Computed values

ordered PdGe0.5Si0.5 [P4/mmm] was studied in DFT (PBE), where its theoretical density equals 8.453 g/cc, its avg. NN distance rNN equals 2.653 Å and its ⟨d⟩ from the Pd site to its 13 NNs equals 2.833 Å.
Within rigid-ion Morse (force field), MgZnSnO4 [Imma] (under biaxial strain of +1% in the (001) plane) is found to have a volume per atom of 12 Å³ per atom.
SrTiO3 [R3m] (on the lattice of BaTiO3) was studied in DFT (PBE), where its avg. NN distance rNN equals 2.029 Å and its ⟨d⟩ from the Sr site to its 12 NNs equals 2.892 Å.
Within PBE+D3(BJ), ScSbSeTe2 [P21/m] (-3% biaxial strain in the (001) plane) (remark: doubtful) is found to have an electron effective mass m* of 0.67 m_e.
BaMoO3 [Pm-3m] (with the lattice vectors of BaBiO3) was studied in r2SCAN meta-GGA, where its density of states within about 0.2 eV of the Fermi energy equals 0.610 states/eV per atom.
CsGeFI2 [P4/mmm] was studied in DFT (PBEsol), where its lowest zone-center optical phonon frequency (negative if imaginary) equals -296.0 cm^-1.
Within DFT (PBEsol), GaSc2BN4 [P3m1] (with the lattice vectors of GaAl2BN4) is found to have an electron effective mass m* of 0.57 m_e.
Within rev-vdW-DF2, TlSbPF [R3m] (uniaxial [1-100] strain of +0.75%) is found to have an average Poisson strain of -0.430 %.
Within AM05, rock-salt sodium bromide (under biaxial strain of -2.4% in the (001) plane) (remark: without LO-TO splitting) is found to have a highest-frequency Γ mode without LO–TO splitting of 150 cm^-1. In experiments on NaBr (Fm-3m), the highest zone-centre phonon is 135 cm⁻¹ (film, far-infrared transmission).
Tl2CdGeTe4 [I-42m] was studied in PET-OMat-S (machine-learned potential), where its E_f equals -0.3 eV per atom.
Within rev-vdW-DF2, PbGeBiAs [R3m] is found to have a lattice parameter a of 3.668 Å, a cell length c of 29.88 Å, a theoretical density of 8.065 g/cc, an avg. NN distance rNN of 2.678 Å, a d_min(Ge–first shell) of 2.448 Å and a longest Ge bond length in the first coordination shell of 2.448 Å.
Within DFT (PBE), ZrSiC2 [P63mc] is found to have a volume per atom of 13 Å³ per atom.